Task: estimate the PBEsol result for Zr₂AlRu₃ (P3̄m1).
Answer: DOS near EF (about ±0.4 eV) 0.378 states/eV per atom, Hill-averaged shear modulus GH 93.31 GPa, isotropic Young's modulus in the Voigt–Reuss–Hill (VRH) scheme 243.3 GPa, largest normal-mode wavenumber at the simulation cell's Brillouin-zone center 289.1 cm⁻¹, directionally averaged bare plasma frequency 4.269 eV and in-plane Drude plasma frequency 3.937 eV

Q: What does PBE give for the (100) surface of Ga2AlAsSb2 (Imm2) (4.3 Å film)?
A: The ionization potential is 4.9 eV.

Q: What does PET-OMAD-S (machine-learned potential) give for MgPb₂(112̄0) (P6̄m2) (5.2 Å film)?
A: The γ_surf is 0.4 J/m^2.

Task: estimate the PET-OMAD-S (machine-learned potential) result for the (100) surface of Al3NAs2 (I-4m2) (5.6 Å film).
Answer: γ_surf 0.8 J/m^2

Task: estimate the PBE result for WSiC₂(112̄0) (R3m) (6.2 Å film).
Answer: average nearest-neighbor distance 1.884 Å, geometric slab thickness excluding atomic radii 4.903 Å and minimum interatomic distance 1.805 Å

Task: estimate the rev-vdW-DF2 result for neutral Mo on the S site (Mo(S)) (next to 3 Mo) in ZrMoS₄ (P6̄m2) (24-atom cell).
Answer: mean radial shift ⟨Δr⟩ of the defect's first neighbours (negative if inward) -0.164 Å and largest atomic shift in the host crystal 0.362 Å

Q: What does HSE06@PBE give for a 2D form of MoSSe (Cm) (2 layers)?
A: The computed band-gap energy is 1.7 eV.
In experiments on MoSSe (P3m1), the optical gap is 1.68 eV (film, 1 layer, photoluminescence).

Task: estimate the PBE result for ordered Zr₀.₅Ti₀.₅N(110) (P4/mmm) (11.0 Å film) (remark: doubtful: it includes the strain energy of another functional's geometry).
Answer: γ_surf 1.2 J/m^2

Q: What does PBEsol give for a 2D form of HfSSe (R3m) (3 layers) (remark: doubtful)?
A: The electron affinity is 6.2 eV.

Task: estimate the r²SCAN+D3(BJ) result for GaAl₅As₆ (P3m1).
Answer: computed largest energy gap near the Fermi level 1.598 eV and computed electronic gap between occupied and empty levels 1.598 eV

Q: What does PBE+D3(BJ) give for a sheet of CdCl2 (R-3m) (2 layers)?
A: The electron affinity is 4.3 eV.

Q: What does RPBE give for a (010) film of Cu2Al3 (about 9 Å thick ({331} on the underlying cubic axes), with Sn for the outermost Al)?
A: The work function Φ is 4.0 eV.

Task: estimate the PBE result for Ta replacing Nb (Ta(Nb)) in BiNbO₄ (P2/c) (1 in 4).
Answer: computed largest energy gap near the Fermi level 2.330 eV and computed electronic gap between occupied and empty levels 2.330 eV
In the lab, undoped BiNbO4 (phase not stated) shows a band gap of 3.5 eV.

Task: estimate the PBE result for a 2D form of TaRhTe₃S.
Answer: formation enthalpy -0.5 eV/atom

Q: What does PBEsol give for Hf₂P₂S (P3̄m1)?
A: The formation enthalpy is -0.9 eV/atom.

Q: What does PBEsol give for a neutral Ge vacancy defect (Vac(Ge)) (next to 3 Ge and 1 Si) in Ge₃Si₁₁ (R3m) (42-atom cell) (remark: doubtful)?
A: The total spin moment ms of the cell is 0.210 Bohr magnetons and the highest spin moment of any atom is 0.019 Bohr magnetons.

Q: What does PBE give for the (001) surface of diamond cubic Si (Fd-3m) (17.8 Å film, hydrogen-capped)?
A: The electron affinity is 3.9 eV.

Q: What does PBEsol give for alpha-quartz SiO₂(0001) (P3₂21) (5.5 Å film)?
A: The average nearest-neighbor distance is 1.586 Å, the geometric slab thickness excluding atomic radii is 4.516 Å and the minimum interatomic distance is 1.530 Å.

Task: estimate the MACE-MPA-0 (machine-learned potential) result for AlInO3 (R3c).
Answer: second-order elastic constant C44 84.46 GPa, Poisson's ratio from the Hill-averaged bulk and shear moduli 0.269, polycrystalline longitudinal sound velocity 6.956 km s⁻¹, transverse wave speed cT in a polycrystalline solid 3.909 km s⁻¹ and Debye temperature (elastic) 590.4 K

Task: estimate the r2SCAN result for a 2D form of HfZrSnSe₂S₄ (remark: doubtful).
Answer: electron affinity 5.3 eV

Task: estimate the PBE+D3(BJ) result for Zn substituting for Ga (site 2 of 2) in InGa2Al3P6 (Pm) (1 in 4) (remark: doubtful: it includes the strain energy of another functional's geometry).
Answer: ΔE_sub 1.1 eV

Q: What does HSE06 give for neutral Ti on the Hf site (Ti(Hf)) in Hf₂TiSnO₈ (Immm) (24-atom cell)?
A: The computed largest energy gap near the Fermi level is 3.432 eV and the computed electronic gap between occupied and empty levels is 3.432 eV.

Task: estimate the LDA result for zinc-blende ZnSe(110) (F4̄3m) (15.9 Å film) (remark: doubtful: it includes the strain energy of another functional's geometry).
Answer: γ_surf 0.5 J/m^2
In experiments on it, the surface energy is 0.6 J/m² ((110) face, fracture energy, fracture experiments).

Task: estimate the MACE-MPA-0 (machine-learned potential) result for Ba₂TaSnO₆ (Fm3̄m).
Answer: Hill-averaged shear modulus GH 62.07 GPa, isotropic Young's modulus in the Voigt–Reuss–Hill (VRH) scheme 151.7 GPa, largest normal-mode wavenumber at the simulation cell's Brillouin-zone center 615.7 cm⁻¹, Poisson's ratio from the Hill-averaged bulk and shear moduli 0.222, polycrystalline longitudinal sound velocity 4.900 km s⁻¹ and transverse wave speed cT in a polycrystalline solid 2.928 km s⁻¹

Q: What does PBEsol give for Cs₂MnH₆ (Fm3̄m)?
A: The atomic volume is 19 Å3/atom.

Task: estimate the PBE result for WSi3C4 (P3m1).
Answer: DOS near EF (about ±0.2 eV) 0.230 states/eV per atom, Hill-averaged shear modulus GH 146.4 GPa, isotropic Young's modulus in the Voigt–Reuss–Hill (VRH) scheme 359.3 GPa, second-order elastic constant C11 447.2 GPa, second-order elastic constant C12 121.9 GPa and second-order elastic constant C13 82.80 GPa

Task: estimate the PET-OMat-S (machine-learned potential) result for Ni₂InSb(100) (Pmn2₁) (5.7 Å film).
Answer: γ_surf 1.0 J/m^2

Task: estimate the PBE result for TiMoRe₂ (Fm3̄m).
Answer: formation enthalpy -0.3 eV/atom

Q: What does PBEsol give for a neutral Ir-on-W antisite in WIrO4 (Cmmm) (24-atom cell, from the pure elements)?
A: The formation energy E_f is 3.4 eV.

Task: estimate the PBEsol result for Pt₂Ge₃(100) (Pnma) (8.2 Å film).
Answer: DOS near EF (about ±0.2 eV) 0.594 states/eV per atom

Q: What does HSEsol give for CaTlScN₂(112̄0) (R3m) (6.8 Å film)?
A: The computed band-gap energy is 2.1 eV.

Task: estimate the r2SCAN result for ordered Hf₀.₂₅Zr₀.₇₅Si (Pm).
Answer: DOS near EF (about ±0.4 eV) 0.265 states/eV per atom